DFT results

As3 Ga2 In1 (space group #8) by PET-MAD-S 1.6 (machine-learned potential) -> average volume per atom 24.7 A^3/atom
hcp yttrium, 8 GPa by GGA-PBE -> average volume per atom 28.0 A^3/atom [measured: Y (P63/mmc) at ambient pressure: volume = 33.79 Å³/atom (diffraction)]
Al1 Cu7 (space group #166) by EAM (force field) -> average volume per atom 12.2 A^3/atom
Ag1 Al2 Cu1 (space group #99) by EAM (force field) -> average volume per atom 15.6 A^3/atom